Simulation summary

According to DFT-PBE, a sheet of MoSe2 has an electron affinity of 3.9 eV.

According to PET-MAD-S 1.6 (machine-learned potential), VWC2 in Pmm2 has an energy of formation of -0.3 eV per atom.

At the RPBE level, calcium pernitride (CaN2) in I4/mmm, no. 139 shows a density of states within about 0.2 eV of the Fermi level of 0.489 states/eV per atom and a mean Fermi velocity of 5.036 10⁵ m/s.

At the optB88-vdW level, SnGeSi2O8 in Cmmm (+1.6% biaxial strain in the (001) plane, other dimensions held) shows a mean electron mass of 0.26 electron masses.

At the PBE+D3(BJ) level, BiTeCl in P63mc (+4.5% biaxial strain in the (0001) plane, other dimensions held) shows an energy relative to the unstrained cell of 25.34 meV/atom and a mean in-plane stress, positive in tension of 2.614 GPa.

At the LAK level, TiMo4Cr3N8 in P3m1, no. 156 (at a pressure of 2 GPa) shows a density of states within about 0.4 eV of the Fermi level of 0.525 states/eV per atom.

At the DFT-PBEsol level, hafnium zirconate (HfZrO4) in P2_1/m, no. 11 (biaxially strained by -1.6% in the (001) plane) (remark: doubtful) shows a hole mass (harmonic mean over directions) of 1.462 m_e.

According to MACE-MPA-0 (machine-learned potential), an ultrathin sheet of gallium monoselenide (GaSe) (isotropic in-plane strain of +4%) has an energy relative to the unstrained cell of 25.45 meV/atom and a mean in-plane stress, positive in tension of 2.906 N/m.

At the DFT-r2SCAN level, C1b MnCoSb (remark: doubtful) shows a theoretical band gap of 0.0 eV.

At the DFT-PBEsol level, InScO3 in R-3, no. 148 (remark: doubtful) shows a hole mass (harmonic mean over directions) of 1.776 m_e.

At the PET-OMat-S (machine-learned potential) level, HfSSe in P2/m (remark: doubtful: it includes the strain energy of another functional's geometry) shows an energy of formation of -1.5 eV per atom.

At the MEAM (force field) level, aluminium nitride (AlN) in P6_3/mmc, no. 194 shows a lowest optical phonon at the zone centre (negative if imaginary) of 174.6 cm⁻¹.

According to DFT-PBEsol, an ultrathin sheet of indium(II) telluride (InTe) has an electron affinity of 3.8 eV.

According to HSE06+D3(BJ), tin(II) oxide (SnO) in Pmn2_1, no. 31 (+2% [001] uniaxial strain, lateral dimensions fixed) has a theoretical band gap of 2.0 eV. As measured, unstrained SnO (P4/nmm) has a band gap of 0.7 eV (indirect, optical absorption).

According to PET-MAD-S 1.6 (machine-learned potential), Hf3TiN4 in Cmmm has a shear modulus (Hill average) of 136.8 GPa, a Young's modulus (Hill average) of 342.3 GPa, a Poisson's ratio (Hill average) of 0.252, a longitudinal speed of sound in a polycrystal of 5.885 km/s, a transverse speed of sound in a polycrystal of 3.390 km/s and an elastic Debye temperature of 501.6 K.

At the DFT-r2SCAN level, an ultrathin sheet of Ga3P2N shows an electron affinity of 3.4 eV.

According to DFT-r2SCAN, TaWCN in Pmn21 (remark: doubtful: it includes the strain energy of another functional's geometry) has an energy of formation of -0.7 eV per atom.

According to rev-vdW-DF2, SnSi2CGe2 in I-4m2, no. 119 (biaxially strained by -0.8% in the (001) plane) (remark: doubtful) has a density of states within about 0.2 eV of the Fermi level of 0.314 states/eV per atom.

At the DFT (LDA) level, bismuth sesquioxide (Bi2O3) in P4_2/mcm, no. 132 shows an energy of formation of -1.1 eV per atom. In the lab, Bi2O3 (P21/c) shows a formation enthalpy of -573.9 kJ/mol.

At the DFT-r2SCAN level, Sn3SiC2 in P3m1, no. 156 (at a pressure of 0.5 GPa) shows a density of states within about 0.2 eV of the Fermi level of 0.267 states/eV per atom.

At the B3LYP level, lead zirconate titanate 50/50 (Pb2ZrTiO6) in P4mm, no. 99 shows a theoretical band gap of 4.1 eV.

At the DFT (LDA) level, xanthoconite silver orthothioarsenite (uniaxial strain ε = -3% along [001]) shows a mean electron mass of 0.43 electron masses.

According to LDA+U, Cd2HgTe3 in I-4m2, no. 119 has a shear modulus (Hill average) of 14.74 GPa, a Young's modulus (Hill average) of 39.96 GPa, an elastic constant C11 of 70.61 GPa, an elastic constant C12 of 28.73 GPa, an elastic constant C13 of 40.19 GPa and an elastic constant C33 of 56.73 GPa.

According to DFT-PBEsol, Ba2LaAu3O7 in Pmmm, no. 47 (lattice parameters set to Ba2LaCu3O7 values) has a theoretical band gap of 0.0 eV.

At the DFT-PBEsol level, AuCuIn4 in I422, no. 97 (remark: doubtful: the k-mesh, or the interpolation on it, may be too coarse) shows a density of states within about 0.2 eV of the Fermi level of 0.372 states/eV per atom.

According to WC, CdZn3S3Se in R3m, no. 160 (-1.5% [0001] uniaxial strain, lateral dimensions fixed) has a theoretical band gap of 1.4 eV.

At the HSE06@PBE level, InAl4GaN6 in P3m1, no. 156 shows a theoretical band gap of 2.7 eV.

At the DFT-PBE level, Zr4TiN5 in C2/m, no. 12 shows a theoretical band gap of 0.0 eV.

According to PET-MAD-S 1.6 (machine-learned potential), HfTi2MoN4 in P3m1, no. 156 (at a pressure of 6 GPa) has a volume of 10 Å³ per atom.

At the DFT-PBEsol level, Fe4SbAs in P4mm, no. 99 (biaxially strained by -3.6% in the (110) plane) shows a volume of 13 Å³ per atom.

According to PET-OMat-S (machine-learned potential), In6AsSb5 in P3m1, no. 156 (biaxially strained by +1% in the (0001) plane) has an energy relative to the unstrained cell of 1.844 meV/atom and a mean in-plane stress, positive in tension of 0.817 GPa.

At the DFT-PBEsol level, perovskite MgGeO3 in Pnma (+3% uniaxial strain along [001]) shows a volume of 9 Å³ per atom. In the lab, unstrained MgGeO3 (C2/c) shows a volume of 10.88 Å³/atom (293 K, diffraction).